First-principles data

Within PBEsol, the (100) surface of VNbO4 (space group I-4m2) (5.8 Å film) is found to have a work function Φ of 4.0 eV. Ba3Sr3GaBiO2 (space group #115) was studied in SevenNet-l3i5 (machine-learned potential), where its formation energy equals -1.4 eV per atom. Within SCAN, GaBNP (space group Pmn21) (remark: doubtful: it includes the strain energy of another functional's geometry) is found to have a formation energy of -0.5 eV per atom. A Va_Al[0] center (site 2 of 3) in InAl3O6 (space group #146) (supercell of 40 atoms) was studied in PBEsol, where its net magnetic moment of the simulation cell (spin only) equals 2.999 μ_B and its highest spin moment of any atom equals 0.301 μ_B. Within r2SCAN, the (100) surface of CoPtGeSi (space group #31) (5.2 Å thick film) is found to have a γ_surf of 1.8 J m-2. Within PBE, the (10-11) surface of hcp elemental cadmium (14.3 Å thick film) (remark: doubtful: the cells may differ in a second way, such as a distortion that only some of them made, so their differences needn't come from the stated change) is found to have a work function Φ of 3.9 eV. In experiments on Cd (hexagonal close-packed, P63/mmc), the work function is 4.07 eV (photoelectric). The (10-10) surface of wurtzite lithium chloride (6.8 Å thick film) was studied in PBE, where its electron affinity χ equals 1.7 eV. Within MS2, LiBiCl6 (space group #148) is found to have a calculated widest gap in the density of states around E_F of 4.556 eV and a calculated energy gap between occupied and unoccupied states of 1.034 eV. Within PBE, SrPbTi2O6 (space group Fm-3m) (remark: doubtful: the cell and its end members may not have kept one structure) is found to have a mixing enthalpy with respect to Pm-3m SrTiO3 and Pm-3m PbTiO3 of -0.830 meV atom⁻¹. Within PBE+D3(BJ), a free-standing 2D crystal of CdCl2-type cadmium dibromide (thickness of 2 layers) is found to have a cleavage energy E_cl of 0.2 J m-2. The (110) surface of HfZr2N3 (space group #139) (9.2 Å thick film) was studied in rev-vdW-DF2, where its work function Φ equals 2.5 eV. Within r2SCAN, β-tritin tetranitride (space group #176) is found to have a formation energy of 0.2 eV per atom. Within PBE0@PBE, a free-standing 2D crystal of Sn2SeS3 (space group #164) (thickness of 3 layers) is found to have an E_vac − E_VBM of 7.3 eV. Within PBE, a Si_P center (site 2 of 2) in Al4P2AsSb (space group #6) (12.5% Si-doped) (remark: doubtful) is found to have a net magnetic moment of the simulation cell (spin only) of 0.005 μ_B and a highest spin moment of any atom of 0.001 μ_B. A Sb_Ge center (next to 3 Ni and 3 Pt) in Pt3Ni4Ge3Si (space group #156) (16.7% Sb-doped) was studied in r2SCAN, where its a equals 3.879 Å, its lattice constant c equals 12.39 Å, its average of the 6 shortest interatomic distances from the doping site equals 2.634 Å and its lattice volume change on a per-atom basis equals 3.164 %. Mg2SnSiN4 (space group #7) was studied in PBE, where its electron band mass equals 0.25 m_0. Within PBE, the (10-10) surface of GaAl5N6 (space group #157) (4.7 Å thick film) is found to have an E_vac − E_VBM of 5.4 eV. A sheet of Sb2Te3 was studied in PBE+D3, where its E_vac − E_VBM equals 5.0 eV. Within PBEsol, InGaAl2Sb4 (space group #16) is found to have an a of 3.132 Å, a cell parameter along the b axis of 7.782 Å and a lattice constant c of 7.843 Å. Within PBE, a neutral S vacancy in a sheet of TiS2 (48-atom cell, Ti-rich) (remark: doubtful: it includes the strain energy of another functional's geometry) is found to have an energy of formation of -0.7 eV. Within HSE03, a neutral Fe vacancy in H4FeO2Cl2 (space group C2/m) (36-atom cell) is found to have a calculated widest gap in the density of states around E_F of 1.101 eV, a calculated energy gap between occupied and unoccupied states of 0.185 eV, a net magnetic moment of the simulation cell (spin only) of 14 μ_B and a highest spin moment of any atom of 4.130 μ_B. A free-standing 2D crystal of HfZrS4 (space group #12) (thickness of 2 layers) was studied in PET-OMAD-S+D3(BJ) (machine-learned potential), where its cleavage energy E_cl equals 0.7 J m-2. The (110) surface of zinc-blende indium monophosphide (space group #216) (16.6 Å thick film) was studied in HSE06@PBE, where its E_vac − E_VBM equals 5.6 eV. In experiments on the (110) surface of InP (F-43m), the ionisation energy is 5.85 eV ((110) face, photoemission). Within SevenNet-0 (machine-learned potential), a neutral O vacancy (3-fold site) in ZrO2 (space group Pca21) (24-atom cell, O-rich) is found to have an energy of formation of 6.2 eV. Within RPBE, the (001) surface of HfTi2N3 (space group #71) (13.9 Å thick film) is found to have a work function Φ of 2.9 eV. Li4GeS2O2 (space group Cmcm) was studied in PBE (remark: doubtful), where its orientationally averaged effective hole mass (harmonic average) equals 1.108 m_0. A sheet of AlN (space group P-6m2) (4 layers) was studied in rVV10, where its avg. NN distance r_NN equals 1.814 Å, its thickness t measured between outermost atomic centres equals 9.062 Å and its average layer-to-layer distance equals 3.015 Å. A S_Co[0] center in costibite (cobalt sulfoantimonide) (vs. pure elements, 24 atoms/cell) was studied in PBE (remark: doubtful: it includes the strain energy of another functional's geometry), where its energy of formation equals 3.1 eV. The (100) surface of carborundum (SiC) (space group #12) (19.9 Å thick film) was studied in PBEsol, where its γ_surf equals 1.5 J m-2. Experiment gives SiC (phase not stated) a mean surface energy of 2.8 J/m² (ceramic). A S_i[0] center in demicheleite-(Cl) (bismuth thiochloride) (supercell of 24 atoms) was studied in PBE0, where its calculated widest gap in the density of states around E_F equals 2.683 eV and its calculated energy gap between occupied and unoccupied states equals 2.683 eV. Experiment gives undoped BiSCl (Pnma) a band gap of 1.89 eV (experimental value quoted from Springer Materials). The (11-20) surface of Ga3P2As (space group P3m1) (5.8 Å film) was studied in LDA, where its γ_surf equals 1.0 J m-2. Within WC, Ga substituting for Au in AuCd3 (space group Pm-3m) (1 in 8) is found to have an average DOS within approximately ±0.4 eV of the Fermi level of 0.281 states/eV per atom.